Al3NPAs [Imm2, No. 44]; LAK; volume 17.4 Å³/atom
Ba2MnZn2As2O2 [I4/mmm, No. 139]; DFT-r2SCAN; volume 19.3 Å³/atom
NiAs-type aluminium phosphide, at 4 GPa; DFT-r2SCAN; volume 15.5 Å³/atom
A15 vanadium-gallium [Pm-3n, No. 223]; DFT-r2SCAN; volume 13.4 Å³/atom
WSi2C3 [P3m1, No. 156]; TM; volume 11.1 Å³/atom
ditantalum carbide [P-31m, No. 162]; DFT-PBEsol; volume 13.6 Å³/atom; vs measured: Ta2C (P-3m1): volume 13.77 Å³/atom (293 K, diffraction)
La2AlGaO6 [R-3, No. 148]; r2SCAN-L; volume 11.4 Å³/atom
KRbLaYTe2S2 [P2/m, No. 10]; DFT (LDA); volume 31.4 Å³/atom
Ti2CoPtNi2Zn2 [C222, No. 21]; DFT-r2SCAN; volume 12.8 Å³/atom
antiperovskite Mg3NSb; PBEsol+D3(BJ); volume 15.6 Å³/atom
CaHfSi2O7 [C2, No. 5]; DFT-PBEsol; volume 12.3 Å³/atom
Nb2O5 [C2/m], +3% uniaxial strain along [001]; r2SCAN+D3(BJ); volume 17.1 Å³/atom; vs measured: unstrained Nb2O5 (C2/m): volume 14.64 Å³/atom (diffraction)
In4GaAsSb4 [Imm2, No. 44], at 1.5 GPa; DFT-r2SCAN; volume 31.6 Å³/atom
TaWNi [Ima2]; MS-PBEl; volume 14.6 Å³/atom
CuAgZnGeS4 [I-4, No. 82]; DFT-r2SCAN; volume 20.0 Å³/atom
calcium magnesium dioxide [Pmmn, No. 59], (001) plane strained biaxially by +1.6%; BLYP; volume 12.4 Å³/atom
ScIn3GaN5 [R3m], -2.25% biaxial strain in the (0001) plane; DFT-r2SCAN; volume 14.1 Å³/atom
Sc4Al3N7 [R3m, No. 160]; DFT-HSE06; volume 10.0 Å³/atom
YMnAl2 [Cmcm, No. 63]; DFT-r2SCAN; volume 19.4 Å³/atom
SnH4 [C2/c]; r2SCAN+D3(BJ) (remark: doubtful: two programs disagree under rVV10); volume 15.1 Å³/atom
Hf2NbAs [P4/mmm, No. 123]; DFT-PBEsol; volume 18.4 Å³/atom
MgAs2O6 [P-31m]; SevenNet-l3i5 (machine-learned potential); volume 10.5 Å³/atom
YScB4 [Pmma, No. 51], 2/2 superlattice; DFT-r2SCAN; volume 11.1 Å³/atom
SrLaLiSSe2 [Cmcm, No. 63]; DFT-r2SCAN; volume 26.1 Å³/atom